First-principles data

Experimentally, Mn1 P1 S3 (C2/m) has a band gap of 3.0 eV. Mn1 P1 S3 (space group C2/m) was studied in hybrid DFT (HSE06), where its calculated minimum direct band gap equals 3.00 eV.
LiNbN2 (space group I41md) was studied in hybrid DFT (HSE06), where its calculated minimum direct band gap equals 2.00 eV.
In experiments on K2 O1 (cubic, Fm-3m), the density is 2.32 g/cm³ (293 K, listed as specific gravity). K2 O1 (space group C2/m) was studied in hybrid DFT (HSE06), where its calculated minimum direct band gap equals 1.25 eV, its calculated density equals 1.72 g/cm^3 and its ΔE vs. competing phases equals 86 meV atom⁻¹.
Within hybrid DFT (HSE06), Ba1 Bi1 F6 (space group P-1) is found to have a calculated minimum direct band gap of 2.80 eV.
B2 Bi1 O6 Sb1 (space group Pc) was studied in hybrid DFT (HSE06), where its calculated minimum direct band gap equals 4.83 eV.
Within hybrid DFT (HSE06), ZnPo (space group F-43m) is found to have a calculated minimum direct band gap of 0.47 eV.
Within hybrid DFT (HSE06), Ag1 Au1 Ba1 Te2 (space group Pnma) is found to have a calculated minimum direct band gap of 1.11 eV.
Within hybrid DFT (HSE06), F6 Hf1 Tl2 (space group Fm-3m) is found to have a calculated minimum direct band gap of 6.03 eV.
Cu2 Se4 Sn1 Tl2 (space group Fmm2) was studied in hybrid DFT (HSE06), where its calculated minimum direct band gap equals 1.01 eV.
Au1 Ba1 F1 Se1 (space group Cmme) was studied in hybrid DFT (HSE06), where its calculated minimum direct band gap equals 2.38 eV.
Measurements on CuGaS2 (I-42d) find a band gap of 2.4 eV and a density of 4.38 g/cm³ (chalcopyrite, 298 K). Within hybrid DFT (HSE06), chalcopyrite CuGaS2 is found to have a calculated minimum direct band gap of 2.15 eV and a calculated density of 4.33 g/cm^3.
K1 La3 P2 S2 (space group R-3m) was studied in hybrid DFT (HSE06), where its calculated minimum direct band gap equals 1.47 eV.